{"compound": "BaMnS2", "space_group": "No. 63", "method": "r2SCAN+rVV10", "ω_max [cm⁻¹]": 412, "phonon band centre [cm⁻¹]": 171, "TD derived from the average phonon frequency [K]": 328, "maximum phonon gap [cm⁻¹]": 14, "zero-point energy (ZPE) [meV per atom]": 31.8, "cV(298 K) [J/(g K)]": 0.362}
{"compound": "BaCrF5", "space_group": "No. 19", "method": "r2SCAN+U", "ω_max [cm⁻¹]": 635, "highest Γ-point LO phonon wavenumber [cm⁻¹]": 635, "phonon band centre [cm⁻¹]": 275, "TD derived from the average phonon frequency [K]": 527, "maximum phonon gap [cm⁻¹]": 69, "zero-point energy (ZPE) [meV per atom]": 51.1}
{"compound": "SrCa3Si2", "space_group": "No. 26", "method": "DFT-r2SCAN", "ω_max [cm⁻¹]": 294, "highest Γ-point LO phonon wavenumber [cm⁻¹]": 294, "phonon band centre [cm⁻¹]": 161, "TD derived from the average phonon frequency [K]": 309, "maximum phonon gap [cm⁻¹]": 0, "zero-point energy (ZPE) [meV per atom]": 30.0}
{"compound": "CsKNaSb", "space_group": "No. 164", "method": "r2SCAN+rVV10", "ω_max [cm⁻¹]": 163, "highest Γ-point LO phonon wavenumber [cm⁻¹]": 163, "phonon band centre [cm⁻¹]": 89, "TD derived from the average phonon frequency [K]": 171, "maximum phonon gap [cm⁻¹]": 12, "zero-point energy (ZPE) [meV per atom]": 16.5}
{"compound": "MoOCl3", "space_group": "No. 14", "method": "r2SCAN+U+rVV10", "ω_max [cm⁻¹]": 1057, "highest Γ-point LO phonon wavenumber [cm⁻¹]": 1057, "phonon band centre [cm⁻¹]": 244, "TD derived from the average phonon frequency [K]": 469, "maximum phonon gap [cm⁻¹]": 629, "zero-point energy (ZPE) [meV per atom]": 45.5}
{"compound": "ScNiAl2", "space_group": "No. 63", "method": "DFT-r2SCAN", "ω_max [cm⁻¹]": 390, "phonon band centre [cm⁻¹]": 237, "TD derived from the average phonon frequency [K]": 454, "maximum phonon gap [cm⁻¹]": 35, "zero-point energy (ZPE) [meV per atom]": 44.1, "cV(298 K) [J/(g K)]": 0.563}
{"compound": "Sc3Ni2Si3", "space_group": "Cmcm", "method": "DFT-r2SCAN", "ω_max [cm⁻¹]": 398, "phonon band centre [cm⁻¹]": 235, "TD derived from the average phonon frequency [K]": 451, "maximum phonon gap [cm⁻¹]": 14, "zero-point energy (ZPE) [meV per atom]": 43.7, "cV(298 K) [J/(g K)]": 0.528}
{"compound": "FeB-type LaSi", "space_group": "Pnma", "experimental value": "Debye temperature = 317 K (ceramic, calorimetric, heat capacity)", "method": "DFT-r2SCAN", "ω_max [cm⁻¹]": 305, "phonon band centre [cm⁻¹]": 167, "TD derived from the average phonon frequency [K]": 320, "maximum phonon gap [cm⁻¹]": 54, "zero-point energy (ZPE) [meV per atom]": 31.0, "cV(298 K) [J/(g K)]": 0.280}
{"compound": "β-Nb2C", "experimental value": "NbC0.5 (alloy, rhombic): Debye temperature = 662 K (calorimetric)", "method": "DFT-r2SCAN", "ω_max [cm⁻¹]": 666, "phonon band centre [cm⁻¹]": 331, "TD derived from the average phonon frequency [K]": 635, "maximum phonon gap [cm⁻¹]": 238, "zero-point energy (ZPE) [meV per atom]": 61.6, "cV(298 K) [J/(g K)]": 0.298}
{"compound": "Tl2CdSnS4", "space_group": "I-42m", "method": "r2SCAN+rVV10", "ω_max [cm⁻¹]": 366, "highest Γ-point LO phonon wavenumber [cm⁻¹]": 366, "phonon band centre [cm⁻¹]": 146, "TD derived from the average phonon frequency [K]": 281, "maximum phonon gap [cm⁻¹]": 44, "zero-point energy (ZPE) [meV per atom]": 27.2}
{"compound": "Cs5Nb2S4Br9", "space_group": "No. 71", "method": "r2SCAN+rVV10", "ω_max [cm⁻¹]": 589, "phonon band centre [cm⁻¹]": 136, "TD derived from the average phonon frequency [K]": 262, "maximum phonon gap [cm⁻¹]": 231, "zero-point energy (ZPE) [meV per atom]": 25.4, "cV(298 K) [J/(g K)]": 0.278}
{"compound": "BiRuO4", "space_group": "Pc", "method": "DFT-r2SCAN", "ω_max [cm⁻¹]": 711, "highest Γ-point LO phonon wavenumber [cm⁻¹]": 709, "phonon band centre [cm⁻¹]": 321, "TD derived from the average phonon frequency [K]": 616, "maximum phonon gap [cm⁻¹]": 19, "zero-point energy (ZPE) [meV per atom]": 59.7}
{"compound": "Cd2GeSiAs4", "space_group": "No. 82", "method": "r2SCAN+rVV10", "ω_max [cm⁻¹]": 397, "highest Γ-point LO phonon wavenumber [cm⁻¹]": 389, "phonon band centre [cm⁻¹]": 178, "TD derived from the average phonon frequency [K]": 342, "maximum phonon gap [cm⁻¹]": 98, "zero-point energy (ZPE) [meV per atom]": 33.2}
{"compound": "Cu2InBS4", "space_group": "No. 82", "method": "DFT-r2SCAN", "ω_max [cm⁻¹]": 614, "highest Γ-point LO phonon wavenumber [cm⁻¹]": 606, "phonon band centre [cm⁻¹]": 259, "TD derived from the average phonon frequency [K]": 498, "maximum phonon gap [cm⁻¹]": 166, "zero-point energy (ZPE) [meV per atom]": 48.2}
{"compound": "ZnRu2O6", "space_group": "P321", "method": "DFT-r2SCAN", "remark": "may be too low, without LO-TO splitting", "ω_max [cm⁻¹]": 717}
{"compound": "ZnAl2TeSe3", "space_group": "No. 1", "method": "r2SCAN+rVV10", "ω_max [cm⁻¹]": 388, "highest Γ-point LO phonon wavenumber [cm⁻¹]": 387, "phonon band centre [cm⁻¹]": 187, "TD derived from the average phonon frequency [K]": 360, "maximum phonon gap [cm⁻¹]": 89, "zero-point energy (ZPE) [meV per atom]": 34.9}